Simulation summary

Calculations on a (11-20)-oriented Be1 Hf1 N2 surface (space group P3m1) with r2SCAN yield a surface energy of 1.6 J/m2.

With r2SCAN, we obtain for Al1 Cd2 Na1 Te4 (space group I-42m) a net moment of 0.0 μB/atom.

With HSE06, we obtain for ordered Ga0.75Al0.25N (space group P63mc) an energy of formation of -0.8 eV/atom.

Calculations on Hf1 S3 Sn1 (space group R-3) with r2SCAN yield a shear modulus of 14 GPa and a Young's modulus of 36 GPa.

With r2SCAN+rVV10, we obtain for B2 Mg1 O6 Sr2 (space group R-3m) a net moment of 0.0 μB/atom.

Calculations on O13 Ta2 Ti4 (space group C2/c) with r2SCANh yield a calculated band gap of 3.6 eV.

Calculations on In1 S3 Sb1 (space group P21/m) with r2SCAN+rVV10 yield a density of 4.15 g/cm³, an energy above competing phases of 35 meV/atom and a cohesive energy of 3.46 eV/atom.

With Boltzmann equation in PET-OMat, on a structure that the potential relaxed and DFT didn't, we obtain for CrGeAsO6 (space group P312) (temperature: 300) a share of the lattice thermal conductivity that is tunnelling between modes at 300 K by the Boltzmann equation in a learned potential of 1.49 %, a share of the heat-carrying phonons' scattering that is by four-phonon collisions at 300 K by the Boltzmann equation in a learned potential of 1.8 %, a free path beyond which half of the heat is carried at 300 K by the Boltzmann equation in a learned potential of 66.8 nm, a lattice thermal conductivity along a at 300 K by the Boltzmann equation in a learned potential of 21.96 W/(m K), a lattice thermal conductivity along b at 300 K by the Boltzmann equation in a learned potential of 21.96 W/(m K) and a lattice thermal conductivity along c at 300 K by the Boltzmann equation in a learned potential of 17.57 W/(m K).

With r2SCAN, we obtain for Rh1 Sn1 Y1 (space group P-62m) a width of the hyperbolic range of photon energy of 0.00 eV, a chroma C* of 3, a lightness L* of 75, a redness a* of -3, a yellowness b* of 1 and a least plasma energy over polarisations of 2.80 eV.

With r2SCAN+rVV10, we obtain for the (010) surface of (SF3)(BF4) (space group Cmc21) a surface energy of 0.2 J/m2.

Calculations on Ca5 Mg1 N8 O2 Zn8 (space group P63mc) with r2SCAN with the gap of HSE06, with independent particles yield a film's extinction coefficient k at 193 nm of 1.18 and a film's refractive index n at 193 nm of 2.21.

With r2SCAN+rVV10, we obtain for Cd2 Ge1 Mg1 Se2 Te2 (space group P3m1) an energy of formation of -0.7 eV/atom.

Calculations on Al1 Cu1 S4 Zn2 (space group I-4) with r2SCAN yield an energy of formation of -1.0 eV/atom.

With Boltzmann equation in PET-MAD, on a structure that the potential relaxed and DFT didn't, we obtain for Al2 Cu1 Sb1 Te2 (space group I-4m2) (temperature: 300) a share of the lattice thermal conductivity that is tunnelling between modes at 300 K by the Boltzmann equation in a learned potential of 0.35 %, a share of the heat-carrying phonons' scattering that is by four-phonon collisions at 300 K by the Boltzmann equation in a learned potential of 18.4 %, a free path beyond which half of the heat is carried at 300 K by the Boltzmann equation in a learned potential of 170.9 nm, a lattice thermal conductivity along a at 300 K by the Boltzmann equation in a learned potential of 16.90 W/(m K), a lattice thermal conductivity along b at 300 K by the Boltzmann equation in a learned potential of 16.90 W/(m K) and a lattice thermal conductivity along c at 300 K by the Boltzmann equation in a learned potential of 11.21 W/(m K).

With r2SCAN, we obtain for Cu1 Li3 S8 (space group R-3) a lowest plasma frequency of any direction of 3.20 eV, a highest plasma frequency of any direction of 3.21 eV, a plasma frequency along a of 3.21 eV, a plasma frequency along b of 3.21 eV, a plasma frequency along c of 3.20 eV and a root-mean-square Fermi velocity of 3.57 10⁵ m/s.

Calculations on a (211)-oriented Ag1 Ga1 P4 Si2 surface (space group I-4) with r2SCAN+rVV10 (remark: may be polar) yield a surface energy of 1.1 J/m2.

With r2SCAN, we obtain for Al1 Be1 Ca1 Sb1 Si1 (space group P3m1) a shear modulus of 34 GPa and a Young's modulus of 87 GPa.

With HSE06, we obtain for ordered In0.25Ga0.75N (space group Pmn21) a calculated least direct gap of 2.38 eV, a density of 6.42 g/cm³ and an energy above competing phases of 37 meV/atom. Measurements on In0.25Ga0.75N (alloy, P63mc) find a band gap of 2.55 eV (film, 105 nm, 295 K, optical transmission).

With r2SCAN, we obtain for Al1 B6 Mg1 (space group Cmce) a net moment of 0.0 μB/atom.

Calculations on InBr3 (space group Fddd) with r2SCAN yield a bulk modulus of 13 GPa.

Calculations on rhombohedral BaTiO3 with r2SCAN, for one domain at 0 K yield a size of the longitudinal piezoelectric coefficient d along c of 12.8 pC/N.

With r2SCAN, we obtain for Ag2 Se4 Si1 Sr1 (space group I-42m) a volume of 25 Å³/atom.

With Boltzmann equation in PET-MAD, on a structure that the potential relaxed and DFT didn't, we obtain for Cu2 Te4 Tl1 V1 (space group Cc) (temperature: 300) a share of the lattice thermal conductivity that is tunnelling between modes at 300 K by the Boltzmann equation in a learned potential of 40.98 %, a share of the heat-carrying phonons' scattering that is by four-phonon collisions at 300 K by the Boltzmann equation in a learned potential of 21.1 %, a free path beyond which half of the heat is carried at 300 K by the Boltzmann equation in a learned potential of 1.5 nm, a lattice thermal conductivity along a at 300 K by the Boltzmann equation in a learned potential of 0.18 W/(m K), a lattice thermal conductivity along b at 300 K by the Boltzmann equation in a learned potential of 0.11 W/(m K) and a lattice thermal conductivity along c at 300 K by the Boltzmann equation in a learned potential of 0.34 W/(m K).

Calculations on MgGeN2 (space group I-42d) with a fit to the RPA's screening (on r2SCAN's bands) yield an inverse range of the screening of 1.38 Å⁻¹.